Simulation summary

formula & symmetry & system & theory & remark & result & experiment \\
\hline
tetragonal Ta4VC5 & I4/mmm, no. 139 & - & PET-OMAD-S (machine-learned potential) & - & shear modulus (Hill average) 165.2 GPa; Young's modulus (Hill average) 418.5 GPa; elastic constant C11 520.3 GPa; elastic constant C12 261.7 GPa; elastic constant C13 136.0 GPa; elastic constant C33 586.9 GPa & - \\
monoclinic CoV2S2Se2 & Cm, no. 8 & (001) biaxial strain, ε = +0.5% & DFT-LDA & - & lattice constant a 12.09 Å; lattice constant b 3.242 Å; lattice constant c 5.818 Å; density 6.225 g/cm³; mean distance to the nearest neighbour 2.296 Å; shortest distance from V to its first shell of neighbours 2.259 Å & - \\
TaGa3 & I4/mmm & at 6 GPa & DFT (PBE) & - & density of states within about 0.2 eV of the Fermi level 0.183 states/eV per atom; resistivity times mean free path, ρλ (mean over directions) 41.41 10⁻¹⁶ Ω m²; resistivity times mean free path, ρλ (along c) 34.12 10⁻¹⁶ Ω m² & - \\
orthorhombic LaAu & Cmcm, no. 63 & - & DFT (PBEsol) & - & volume 26.6 Å³/atom & - \\
orthorhombic Na2MnCl4 & Pbam, no. 55 & FM state & RPBE & - & formation energy -1.65 eV/atom & - \\
hexagonal W4GaAlC2 & P-6m2, no. 187 & uniaxially strained by -0.5% along [0001] & DFT (PBEsol) & - & volume 13.1 Å³/atom & - \\
tetragonal K3NbO8 & I-42m, no. 121 & - & r2SCAN meta-GGA & - & computed band gap 3.32 eV & - \\
tetragonal RuIr2Si6 & I4/mmm, no. 139 & fixed RuCo2Si6 cell & DFT-LDA & - & density of states within about 0.2 eV of the Fermi level 0.372 states/eV per atom & - \\
tetragonal Ti2W2CN & I-4m2, no. 119 & - & DFT-LDA & - & formation energy -0.77 eV/atom & - \\
Li2AgCl3 & Immm & +2.4% biaxial strain in the (100) plane, other dimensions held & DFT (PBEsol) & - & energy relative to the unstrained cell 5.361 meV/atom; mean in-plane stress, positive in tension 2.064 GPa & - \\
AsSc3SeTe5 & Cm & - & PBE+D3(BJ) & doubtful & density of states within about 0.2 eV of the Fermi level 0.227 states/eV per atom & - \\
rhombohedral GeTe & - & - & SCAN & - & volume 26.4 Å³/atom & GeTe (Fm-3m): volume = 26.81 Å³/atom (diffraction) \\
monoclinic NaLiGe2Ta2O10 & C2, no. 5 & - & DFT-LDA & - & volume 12.0 Å³/atom & - \\
monoclinic PdCu5Sn2 & Pm, no. 6 & +1% strain along [100], no Poisson relaxation & r2SCAN meta-GGA & - & mean distance to the nearest neighbour 2.637 Å; shortest distance from Cu to its first shell of neighbours 2.582 Å; longest distance from Cu to its first shell of neighbours 2.981 Å & - \\
tetragonal PbCaRu2O6 & I-42m, no. 121 & - & HSE06 hybrid DFT & - & largest spin moment on one atom 1.425 μB & - \\
hexagonal Zr2Fe3Ge & P6_3/mmc, no. 194 & spin-unpolarized & DFT (PBE) & - & lattice constant a 5.048 Å; lattice constant c 7.849 Å; density 8.102 g/cm³; mean distance to the nearest neighbour 2.543 Å & Zr2Fe3Ge (MgZn2 type, P63/mmc): a = 5.02, c = 8.169 Å \\